Experiment gives AgIn2 (I4/mcm) at ambient pressure a volume of 22.17 Å³/atom (diffraction). With LDA, we obtain for AgIn2 (I4/mmm, tetragonal) (under 0.5 GPa pressure) a volume of 20.9 Å³/atom. With PBEsol, we obtain for ordered Sn0.25Ge0.625Si0.125 (R3m, rhombohedral) an energy of formation of 0.06 eV/atom. With r2SCAN, we obtain for Ir2CoAl3 (C2/m, monoclinic) (+2.4% axial strain in the [010] direction) (remark: doubtful) a density of states within about 0.4 eV of the Fermi level of 0.271 states/eV per atom and a spin polarisation near the Fermi level of 43.52 %. With r2SCAN, we obtain for TiWO5 (Pmc2_1, orthorhombic) a calculated smallest direct gap of 2.638 eV. Calculations on BaSrO2 (P4/mmm) (at 6 GPa) with HSE06@PBE yield a calculated smallest direct gap of 3.482 eV. In the lab, PdGe (Pnma) shows a volume of 15.75 Å³/atom (diffraction). With PET-OMAD-S (machine-learned potential), we obtain for MnP-type PdGe a volume of 15.8 Å³/atom. Calculations on NbW2MoS8 (P3m1, trigonal) with LDA (remark: doubtful) yield a density of states within about 0.4 eV of the Fermi level of 0.187 states/eV per atom. With WC, we obtain for ZrGe3O8 (C222) (on the lattice of ZrTi3O8) a mean electron mass of 0.35 m_e. With PBE, we obtain for ordered SnS0.4Se0.2Te0.4 (I4mm, tetragonal) (remark: doubtful: the gap is so narrow that the bands may be inverted) a hole mass (harmonic mean over directions) of 0.199 m_e. With PBEsol, we obtain for ordered Ni3Ge0.5Si0.5 (P4/mmm, tetragonal) (under biaxial strain of -1% in the (001) plane) an energy relative to the unstrained cell of 2.198 meV/atom and a mean in-plane stress, positive in tension of -3.418 GPa. Experiment gives unstrained InTe (I4/mcm) a band gap of 0.22 eV (polycrystal, optical absorption). With PBE0, we obtain for InTe (P-6m2) (-1.5% biaxial strain in the (0001) plane) a calculated band gap of 1.72 eV. With PBEsol, we obtain for SnGe2N4 (Imma, orthorhombic) (under biaxial strain of +1% in the (001) plane) a mean electron mass of 0.15 m_e. Calculations on BaPbZr2O6 (Pmm2, orthorhombic) with LDA (remark: doubtful: it includes the strain energy of another functional's geometry) yield an energy of formation of -3.23 eV/atom. Experimentally, InN (F-43m) has a highest zone-centre phonon of 457 cm⁻¹ (film, Raman scattering). Calculations on hexagonal InN (sheared by +1.5% between the [11-20] and [0001] axes) with r2SCAN+D3(BJ) (remark: without LO-TO splitting) yield a top optical phonon of 581 cm-1. With PBEsol, we obtain for RhCo3 (P-6m2) (+2.4% uniaxial strain along [0001]) a lattice constant a of 2.537 Å, a lattice constant c of 8.222 Å, a density of 10.13 g/cm³, a mean distance to the nearest neighbour of 2.476 Å, a shortest distance from Co to its first shell of neighbours of 2.456 Å and a longest distance from Co to its first shell of neighbours of 2.593 Å. Calculations on ordered NbMoS0.5Se3.5 (P3m1, trigonal) with rev-vdW-DF2 yield a lattice constant a of 3.362 Å, a lattice constant c of 25.64 Å, a density of 6.370 g/cm³ and a mean distance to the nearest neighbour of 2.551 Å. With vdW-DF-cx, we obtain for HfZrSnS6 (P3m1, trigonal) a hole mass (harmonic mean over directions) of 0.675 m_e. With PET-OMat-S+D3(BJ) (machine-learned potential), we obtain for ordered W0.25Mo0.75SSe (P3m1, trigonal) (under biaxial strain of -1.2% in the (0001) plane) an energy relative to the unstrained cell of 4.116 meV/atom and a mean in-plane stress, positive in tension of -3.001 GPa. Calculations on InGaAlN3 (P3m1, trigonal) with PET-MAD-S 1.6 (machine-learned potential) (remark: without LO-TO splitting) yield a top optical phonon of 807 cm-1. With RPBE, we obtain for a nanosheet of SnSe2 an electron affinity of 5.17 eV. With PBEsol, we obtain for K3TaNb2O9 (Amm2) (+3% biaxial strain in the (100) plane) a volume of 13.3 Å³/atom. In the lab, Sc2O3 (Ia-3) at ambient pressure shows a volume of 11.89 Å³/atom (296 K, diffraction). With SevenNet-0 (machine-learned potential), we obtain for Sc2O3 (R-3c, rhombohedral) (under 10 GPa pressure) a volume of 11.3 Å³/atom. With PBE, we obtain for Ti2SiPb (P-6m2, hexagonal) (under biaxial strain of -0.5% in the (0001) plane) a volume of 20.0 Å³/atom. Measurements on unstrained Cu2O (Pn-3m) find a highest zone-centre phonon of 79 meV (Γ4- (Γ15-) mode). Calculations on cuprite Cu2O (+3% axial strain in the [111] direction) with PBEsol (remark: without LO-TO splitting) yield a top optical phonon of 661 cm-1.